DFT results

CGe$_3$ (space group P6$_3$mc, no. 186), V$_\text{Ge}^{×}$ (next to 3 C), germanium-rich, 32 atoms/cell
functional: DFT-PBEsol
ΔE$_f$: -0.13 eV

HfPdSi (space group Pnma, no. 62), (001)-oriented surface, 11.3 Å thick film
functional: DFT-PBEsol
avg. NN distance r$_{NN}$: 2.547 Å
geometric slab thickness excluding atomic radii: 9.865 Å
closest atom–atom distance: 2.437 Å

AlCTi$_2$ MAX phase (space group P6$_3$/mmc, no. 194), Al$_\text{Ti}^{×}$, 32-atom supercell
functional: DFT-PBE
average outward breathing displacement of the defect's nearest neighbours: 0.026 Å
maximum displacement of a host atom from its unrelaxed position: 0.026 Å

BiF3 (space group Pm-3m)
functional: DFT (r2SCAN)
lattice parameter along the a axis: 4.529 Å
ρ: 4.753 g/cc
avg. NN distance r$_{NN}$: 2.265 Å
average distance d$_{avg}$ from F to the 2 nearest atoms: 2.265 Å
experimental value: BiF3 (phase not stated): density 8.32 g/cm³

Br$_4$CdHg (space group C2/m, no. 12)
functional: PBE+D3(BJ)
average interlayer spacing: 6.285 Å

wurtzite InN
functional: DFT-PBEsol
volume: 15.5 Å3/atom
experimental value: volume 15.39 Å³/atom (diffraction)

wurtzite AlN (space group P63mc), (10-10) surface, 10.9 Å film
functional: DFT-PBE
ionization energy: 5.63 eV
experimental value: AlN (P63mc): ionisation energy 9.5 eV (air-exposed epitaxial film, unchanged after sputter and anneal, synchrotron ARUPS)

Br$_6$CdGe (space group R3, no. 146), 2D sheet, 1L
functional: HSE06@PBE
computed smallest direct gap: 2.614 eV

As$_4$Br$_3$IW$_4$ (space group Pm, no. 6)
functional: DFT (r2SCAN)
computed energy band gap: 0.00 eV

BaTe$_4$Th (space group C2/m, no. 12)
functional: DFT-PBEsol
volume: 34.1 Å3/atom

CsAl3 (space group F222), Cd substituting for Al (4-fold site), 1 in 18
functional: DFT (r2SCAN)
lattice parameter along the a axis: 9.209 Å
cell length b: 9.206 Å
lattice parameter c: 16.03 Å
mean distance between the dopant and its 4 nearest neighbours: 2.716 Å
per-atom volume change ΔV/V$_0$: 1.041 %

Cl$_6$GeMn (space group R3, no. 146), 2D sheet, 1L
functional: DFT (LDA)
magnetic moment per atom: 0.62 μ_B/atom